{"compound": "GdFeO3-type monostrontium ruthenate", "method": "DFT (r2SCAN)", "net magnetization [μB per atom]": 0.40, "observed": "saturation moment per atom = 0.28 μB (orthorhombic distorted perovskite (GdFeO3 type), high-field magnetization)"}